Simulation summary

| Compound | Symmetry | System | Theory | Remark | Result | experimental value |
|---|---|---|---|---|---|---|
| YScGaN3 | P3m1 | - | GGA-PBE | - | C13 86.94 GPa; C33 357.8 GPa; C44 68.10 GPa; Poisson's ratio from the Hill-averaged bulk and shear moduli 0.339; longitudinal wave velocity of the polycrystalline aggregate 6.834 km/s; speed of sound (shear waves, polycrystal) 3.375 km/s | - |
| MnFeCoPd | Amm2 | +3% biaxial strain in the (001) plane | GGA-PBE | - | magnetic moment per atom 2.19 μB per atom | - |
| wurtzite AlAs | P63mc | - | HSE | - | calculated smallest valence-to-conduction band gap at the same k-point 2.563 eV | AlAs (phase not stated): smallest direct gap 3.05 eV (4 K) |
| W4NbC5 | I4/mmm | - | LDA | - | density of states within about 0.2 eV of the Fermi energy 0.475 states/eV per atom | - |
| ZrGeSi2O8 | C2 | -4.5% biaxial strain in the (100) plane | GGA-PBEsol | - | lattice constant a 7.401 Å; unit-cell parameter b 7.063 Å; c 7.047 Å; density ρ 3.139 g/cc; avg. NN distance r_NN 1.674 Å; shortest Zr–X distance (X in the first shell) 1.940 Å | - |
| ZrTiS6 | - | sheet | GGA-PBE | doubtful | IP 5.73 eV | - |
| ScInAlN3 | P3m1 | - | LDA | - | effective mass of electrons 0.51 mₑ | - |
| MoReSe4 | P-6m2 | - | PBE+D3(BJ) | - | density of states within about 0.2 eV of the Fermi energy 0.562 states/eV per atom; spin polarization ratio near the Fermi energy 5.84 %; largest single-site spin moment (m_max) 0.185 Bohr magnetons | - |
| Nb2W2S4Te3Se | - | sheet | MACE-MPA-0 (machine-learned potential) | - | formation energy from the elements -0.63 eV atom⁻¹ | - |
| HfCoSi | F-43m | - | MACE-MPA-0 (machine-learned potential) | - | lowest optical phonon frequency at Γ (imaginary shown as negative) 197.2 1/cm | - |
| Zn7S5Se2 | I-4m2 | - | PET-MAD-S 1.6+D3(BJ) (machine-learned potential) | - | formation energy from the elements -0.99 eV atom⁻¹ | - |
| orthorhombic ZnGeN2 | Pna21 | - | GGA-PBEsol | - | lattice constant a 5.447 Å; unit-cell parameter b 6.412 Å; c 5.189 Å; density ρ 6.085 g/cc; avg. NN distance r_NN 1.899 Å | a = 5.467, b = 6.446, c = 5.191 Å (powder XRD, on the paper's own axes) |
| SnSi3 | P3m1 | - | optB88-vdW | - | calculated E_gap 0.00 eV | - |
| GeSc3SbS7 | P3m1 | - | PET-OMat-S (machine-learned potential) | doubtful: it includes the strain energy of another functional's geometry | formation energy from the elements -1.23 eV atom⁻¹ | - |
| NaP | P4/mmm | - | GGA-PBEsol | - | density of states within about 0.2 eV of the Fermi energy 0.263 states/eV per atom | - |
| Si3C2Ge | P63mc | - | PET-OMat-S (machine-learned potential) | - | Hill shear modulus 58.54 GPa; isotropic Young's modulus in the Voigt–Reuss–Hill (VRH) scheme 153.7 GPa; C11 217.3 GPa; C12 86.17 GPa; C13 96.64 GPa; C33 240.9 GPa | - |
| CaBaSn2O6 | P4/mmm | - | r²SCAN | - | density ρ 6.252 g/cc; avg. NN distance r_NN 2.194 Å; lattice constant a 4.080 Å; c 8.152 Å; mean bond length between the Ba site and its 12 nearest neighbours 2.926 Å | - |
| As2Os2O7 | Fd-3m | - | r²SCAN | - | volume 11.2 Å^3/atom | - |
| TaVO5 | Pm | at 9 GPa | LDA | - | calculated E_gap 1.07 eV | - |
| Ga4Al3P3As4 | R3m | - | PET-MAD-S 1.6 (machine-learned potential) | - | formation energy from the elements -0.55 eV atom⁻¹ | - |
| Cs4HfZrI12 | R-3m | -1% biaxial strain in the (10-10) plane | GGA-PBEsol | - | E(ε) − E(0) 0.623 meV atom⁻¹; mean in-plane normal stress in the tension-positive convention -0.237 GPa | - |
| ZrHf2O6 | C222 | - | GGA-PBEsol | - | density ρ 4.084 g/cc; avg. NN distance r_NN 1.939 Å; lattice constant a 6.135 Å; unit-cell parameter b 10.68 Å; c 6.752 Å; mean bond length between the Zr site and its 4 nearest neighbours 1.956 Å | - |
| In2Ga3AlAs6 | Cm | - | HSE06@PBE | - | calculated smallest valence-to-conduction band gap at the same k-point 0.866 eV | - |
| VCoB2 | I-4m2 | on the lattice of MnCoB2 | r²SCAN | - | density of states within about 0.2 eV of the Fermi energy 0.400 states/eV per atom | - |
| PbFe2ZrO6 | R3 | - | GGA-PBE | - | calculated smallest valence-to-conduction band gap at the same k-point 1.036 eV | - |
| Cd3Hg2Te5 | R3m | -1% biaxial strain in the (100) plane | GGA-PBE | - | E(ε) − E(0) 1.475 meV atom⁻¹; mean in-plane normal stress in the tension-positive convention -0.593 GPa | - |
| beta-Ge3N4 | P63/m | -2.4% biaxial strain in the (0001) plane | HSE06@PBE | - | calculated smallest valence-to-conduction band gap at the same k-point 4.028 eV | - |
| Na2BiSbO6 | R3 | -0.5% biaxial strain in the (0001) plane | PET-OMat-S (machine-learned potential) | - | volume 14.3 Å^3/atom | - |
| Zr3SiO8 | P4/mmm | - | GGA-PBE | - | reciprocal of the direction-averaged inverse hole effective mass 1.076 mₑ | - |
| Ba3ZrPb2O9 | P4/mmm | - | MACE-MPA-0 (machine-learned potential) | - | volume 16.1 Å^3/atom | - |
| Sc3Co9Sn3Si2 | P-62m | - | GGA-PBE | - | largest single-site spin moment (m_max) 0.000 Bohr magnetons | - |
| MoTe4Br | - | two-dimensional (2D) nanosheet, +2% uniaxial strain in its plane, at right angles to a shortest lattice vector | r²SCAN | - | lowest optical phonon frequency at Γ (imaginary shown as negative) 16.58 1/cm | - |